crystal  space group  system  measured  theory  remark  result
Mn2HfP2 (1 0 0) surface  I4/mmm  3.8 Å film  -  r2SCAN+rVV10  -  electronic density of states near the Fermi level (within about 0.2 eV) 0.604 states/eV per atom; DOS spin polarization near E_F -14.16 %; largest single-site spin moment (m_max) 3.637 μB
AlCu6  R-3m  -  -  WC  -  electronic density of states near the Fermi level (within about 0.2 eV) 0.302 states/eV per atom
NbAlC2 (11-20) surface  R-3m  7.8 Å film  -  PBEsol  doubtful  electronic density of states near the Fermi level (within about 0.2 eV) 0.350 states/eV per atom
FeCrVSi (1 1 0) surface  F-43m  8.0 Å film  -  rMS-RPBEl  doubtful  electronic density of states near the Fermi level (within about 0.2 eV) 0.571 states/eV per atom; DOS spin polarization near E_F -39.58 %; largest single-site spin moment (m_max) 2.774 μB
GaNiLa2Si2 (1 0 0) surface  Imm2  8.3 Å film  -  AM05  -  electronic density of states near the Fermi level (within about 0.2 eV) 0.652 states/eV per atom
GaAu2Mg  P6_3/mmc  -  -  LDA  -  electronic density of states near the Fermi level (within about 0.2 eV) 0.215 states/eV per atom
ZnTi2N  P6_3/mmc  -  -  r2SCAN+D3(BJ)-ATM  -  electronic density of states near the Fermi level (within about 0.2 eV) 0.489 states/eV per atom
RhMo2Ti2 (1 1 0) surface  I4/mmm  6.6 Å film  -  HSE06  -  electronic density of states near the Fermi level (within about 0.2 eV) 0.684 states/eV per atom
Ni4ScAs2 (0 0 1) surface  P4_2/mnm  5.6 Å film  -  PBEsol  -  electronic density of states near the Fermi level (within about 0.2 eV) 0.965 states/eV per atom
Rh2PrSi2  I4/mmm  -  ordered moment = 2.99 μB (polycrystal, for Pr, neutron diffraction)  PBEsol+U+SOC  -  electronic density of states near the Fermi level (within about 0.2 eV) 0.473 states/eV per atom; largest single-site spin moment (m_max) 1.879 μB; largest absolute orbital contribution to an atom's magnetic moment 1.390 μB
NiHf2Si2 (0 1 0) surface  C2/m  7.7 Å film  -  PBEsol  -  electronic density of states near the Fermi level (within about 0.2 eV) 0.714 states/eV per atom
InHf4MgN2 (11-20) surface  P-6m2  8.0 Å film  -  r2SCAN+SOC  -  electronic density of states near the Fermi level (within about 0.2 eV) 0.568 states/eV per atom
AlAg6 (1 0 1) surface  I4/mmm  8.7 Å film  -  r2SCAN  doubtful  electronic density of states near the Fermi level (within about 0.2 eV) 0.295 states/eV per atom
AlCu2Ca (11-20) surface  R3m  6.3 Å film  -  PBEsol  -  electronic density of states near the Fermi level (within about 0.2 eV) 0.537 states/eV per atom
HgSb2 (1 1 0) surface  I4_1/amd  10.3 Å film  -  r2SCAN+SOC  doubtful  electronic density of states near the Fermi level (within about 0.2 eV) 0.398 states/eV per atom
Ru2Co2CuAl5  P4/mmm  -  -  HISS  doubtful  electronic density of states near the Fermi level (within about 0.2 eV) 0.170 states/eV per atom
Ba2SrGa  P4/mmm  (110) surface, 14.5 Å film  -  HSE06  -  electronic density of states near the Fermi level (within about 0.2 eV) 0.657 states/eV per atom
Cu3Mg2P (10-10) surface  P6_3/mmc  12.9 Å film  -  r2SCAN  -  electronic density of states near the Fermi level (within about 0.2 eV) 0.231 states/eV per atom
Ni5Pt4 (1 0 0) surface  I4/mmm  7.8 Å film  -  HSE06  doubtful: the cells may be in different spin or electronic states, so their differences needn't come from the stated change  electronic density of states near the Fermi level (within about 0.2 eV) 0.280 states/eV per atom; DOS spin polarization near E_F -18.31 %; largest single-site spin moment (m_max) 1.358 μB
TmMg  Pm-3m  -  -  r2SCAN  -  electronic density of states near the Fermi level (within about 0.2 eV) 4.049 states/eV per atom; ⟨v_F⟩ 0.998 10⁵ m/s; DOS spin polarization near E_F -79.53 %; largest single-site spin moment (m_max) 1.479 μB
NiFe2Mn (11-20) surface  P-6m2  7.3 Å film  -  r2SCAN  -  electronic density of states near the Fermi level (within about 0.2 eV) 0.787 states/eV per atom; DOS spin polarization near E_F -51.11 %; largest single-site spin moment (m_max) 4.221 μB
Y5ZrN6  C2/m  (010) surface, 15.3 Å film  -  HSE06  -  electronic density of states near the Fermi level (within about 0.2 eV) 0.206 states/eV per atom
FeB-type HfSi  Pnma  -  -  r2SCAN+rVV10  -  electronic density of states near the Fermi level (within about 0.2 eV) 0.198 states/eV per atom
Zn3ScMg (0 0 1) surface  Cmcm  4.3 Å film  -  WC  -  electronic density of states near the Fermi level (within about 0.2 eV) 0.880 states/eV per atom